Calculated properties

Formula; Symmetry; Case; Method; Remark; Result; experiment
CuInSe2; C2/m; -; r²SCAN; doubtful: it includes the strain energy of another functional's geometry; enthalpy of formation -0.4 eV/atom; CuInSe2 (I-42d): formation enthalpy = -200 kJ/mol, or -0.52 eV/atom
Hf2Ni2AlAs; I-42d; +2% uniaxial strain along [001]; r²SCAN+rVV10; -; "strain-induced change in total energy 4.217 meV atom⁻¹; σ (uniaxial, tension positive) 4.025 GPa"; -
HfTaO4; P4/nmm; at 10 GPa; r²SCAN; -; atomic volume 10 A^3/atom; -
NiF3; Pm-3m; on the lattice of TiF3; PBEsol; -; bulk modulus B_0 27 GPa; -
CaIn2GeO6; R-3; -; r²SCAN; -; "elastic constant C33 119.9 GPa; elastic constant C44 44.14 GPa; Poisson's ratio from the Hill-averaged bulk and shear moduli 0.252; longitudinal wave speed c_L in a polycrystal 5.917 km/s; polycrystalline transverse sound velocity 3.406 km/s; Θ_D (elastic) 475.2 K"; -
Al₅GaInAs₇; R3m, no. 160; -; HSE06; -; atomic volume 24 A^3/atom; -
Hf5TaSiC3; P3m1; -; HSE06; -; average DOS within approximately ±0.2 eV of the Fermi level 0.267 states/eV per atom; -
CuLa₂LiO₂S₂; P-4m2, no. 115; -; LDA; -; directional harmonic mean hole mass ⟨1/m_h*⟩⁻¹ 0.709 m0; -
zinc telluride; P6₃/mmc, no. 194; at 2 gigapascals; LDA+SOC; -; theoretical bandgap 0.0 eV; ZnTe (F-43m) at ambient pressure: band gap = 2.39 eV (2 K)
CuGeNS; R3m, no. 160; -; PBEsol; -; "R at 589 nm 47.38 %; k at 589 nm 2.594; RI at 193 nm 1.234"; -
Pd₆Se; R-3m, no. 166; -; mBEEF; -; average DOS within approximately ±0.2 eV of the Fermi level 0.731 states/eV per atom; -
CuCaO₂; Cmmm, no. 65; +1% strain applied along the [001] axis; PBEsol; -; "average DOS within approximately ±0.2 eV of the Fermi level 0.270 states/eV per atom; strain-induced change in total energy 0.652 meV atom⁻¹; σ (uniaxial, tension positive) 1.823 GPa"; -